{"formula": "Ta2WMo2", "sg": "C2/m", "xc": "PET-OMAD-S (machine-learned potential)", "heat of formation [eV per atom]": -0.1}
{"formula": "TiVO4 (titanium vanadium oxide)", "sg": "Pc, monoclinic", "xc": "GGA-PBE", "heat of formation [eV per atom]": -2.7}
{"formula": "InGaSeTe", "sg": "R3m, rhombohedral", "case": "freestanding sheet, 1 layer", "xc": "PBE+D3(BJ)", "heat of formation [eV per atom]": -0.3}
{"formula": "LaSbO4", "sg": "Cmc21, orthorhombic", "xc": "r²SCAN", "heat of formation [eV per atom]": -2.6}
{"formula": "Bi2TaNb3Ge4Sb2", "sg": "I4mm, tetragonal", "xc": "PET-OMat-S (machine-learned potential)", "heat of formation [eV per atom]": -0.2}
{"formula": "CuSe2 (copper selenide)", "sg": "Pa-3, cubic", "xc": "GGA-PBE", "remark": "doubtful: it includes the strain energy of another functional's geometry", "heat of formation [eV per atom]": 0.0, "lab value": "CuSe2 (Pnnm): formation enthalpy = -43.1 kJ/mol (powder, 298.15 K, calorimetry)"}
{"formula": "columbite TiO2", "xc": "revPBE", "remark": "doubtful: it includes the strain energy of another functional's geometry", "heat of formation [eV per atom]": -2.9, "lab value": "TiO2 (rutile, P42/mnm): formation enthalpy = -3.26 eV/atom (298 K)"}
{"formula": "ScBi2AlO6", "sg": "R3", "xc": "r²SCAN", "remark": "doubtful: it includes the strain energy of another functional's geometry", "heat of formation [eV per atom]": -2.4}
{"formula": "Mg2AgSn2 intermetallic", "sg": "I41/amd, tetragonal", "xc": "PET-OMat-S (machine-learned potential)", "heat of formation [eV per atom]": -0.1}
{"formula": "ordered WSe1.5Te0.5", "sg": "Pmn21, orthorhombic", "case": "freestanding sheet, 1 layer", "xc": "rev-vdW-DF2", "heat of formation [eV per atom]": -0.3}
{"formula": "Sb4SeS5", "sg": "Cm", "xc": "r2SCAN+D4", "remark": "doubtful: it includes the strain energy of another functional's geometry", "heat of formation [eV per atom]": -0.3}
{"formula": "La8O4Se7S", "sg": "P1", "xc": "GGA-PBEsol", "heat of formation [eV per atom]": -2.6}